Simulation summary

Sn2Ge3Si3 (Cm) by GFN1-xTB (tight binding) -> lowest optical phonon at the zone centre (negative if imaginary) 34.02 cm⁻¹
monoclinic ordered W₀.₇₅Mo₀.₂₅O₃ (Cm, no. 8), under 5 GPa pressure by r²SCAN -> volume 13.6 Å³/atom
1T-zirconium diselenide (P3̄m1, no. 164) by GFN1-xTB (tight binding) (remark: doubtful: it relaxed to a cell whose proportions differ from the given one's by over 8%) -> calculated smallest direct gap 0.017 eV; vs experimental value: smallest direct gap = 1.61 eV
trigonal ordered Ga₀.₅Al₀.₅Sb (P3m1, no. 156) by GGA-PBE -> density 4.687 g/cm³, mean distance to the nearest neighbour 2.692 Å, lattice constant a 4.390 Å, lattice constant c 7.224 Å, mean distance from the Sb site to its 4 nearest neighbours 2.695 Å